Calculated properties

La2PdIrAl4 (Amm2) | BEEF-vdW | V/N: 21.3 Å^3/atom
fluorite CdF2 (Fm-3m) | optB88-vdW | V/N: 13.6 Å^3/atom [lab value: volume 13.03 Å³/atom (diffraction)]
RuPtP (No. 216) | DFT-HSE06 | V/N: 14.2 Å^3/atom
FeOCl-type HfNCl | vdW-DF3-opt1 | V/N: 19.0 Å^3/atom
TaAl3 (Pm-3m) | DFT-PBEsol | V/N: 15.6 Å^3/atom [lab value: TaAl3 (I4/mmm): volume 15.75 Å³/atom (293 K, diffraction)]
RuGa$_3$ (No. 136) | DFT-r2SCAN | V/N: 17.5 Å^3/atom [lab value: volume 17.56 Å³/atom (diffraction)]
ordered Sr$_2$BO$_3$Br$_{0.5}$Cl$_{0.5}$ (No. 156) | MACE-MPA-0+D3(BJ) (machine-learned potential) | V/N: 17.5 Å^3/atom
GeSi5 (Imm2), -0.75% uniaxial strain along [010] | DFT-r2SCAN | V/N: 20.4 Å^3/atom
AlB$_2$P$_3$ (No. 156), pressure: 8 GPa | PBE0-1/3 | V/N: 13.4 Å^3/atom
CdGeBr$_6$ (No. 148) | DFT-r2SCAN | V/N: 28.3 Å^3/atom
BaMgSe2O6 (R-3) | r²SCAN+D3(BJ) | V/N: 14.7 Å^3/atom
Y$_2$ScAlO$_6$ (No. 148) | PET-OMat-S (machine-learned potential) | V/N: 11.7 Å^3/atom
Fe2C (I4/mcm) | r²SCAN+rVV10 | V/N: 8.8 Å^3/atom
CsI$_2$Cl (No. 166) | DFT-PBEsol | V/N: 42.1 Å^3/atom
CaLaRu$_2$Sn$_2$ (No. 99), +3% (001) biaxial strain | MACE-MPA-0 (machine-learned potential) | V/N: 25.8 Å^3/atom
LiHfNO (P-6m2) | DFT-r2SCAN | V/N: 11.8 Å^3/atom
zinc-blende CdS | DFT-PBEsol | V/N: 24.7 Å^3/atom [lab value: volume 24.81 Å³/atom (diffraction)]
zircon-type CaCrO$_4$ | DFT (LDA) | V/N: 12.9 Å^3/atom [lab value: volume 13.89 Å³/atom (diffraction)]
PdMn$_7$ (No. 225) | DFT-r2SCAN (remark: doubtful) | V/N: 15.4 Å^3/atom
ZrPd$_3$Si$_2$ (No. 191) | PET-OMat-S (machine-learned potential) | V/N: 16.3 Å^3/atom
Sc$_6$Co$_3$NiZn$_2$ (No. 107) | DFT-r2SCAN (remark: doubtful) | V/N: 16.6 Å^3/atom
ZrCdIn$_2$ (No. 123) | DFT-PBEsol | V/N: 21.0 Å^3/atom
Cs$_2$Ga$_2$As$_2$O (No. 12) | DFT-r2SCAN | V/N: 26.7 Å^3/atom
anti-ThCr2Si2-type Gd$_2$BiO$_2$, -0.5% uniaxial deformation along [001] | DFT-PBEsol | V/N: 20.1 Å^3/atom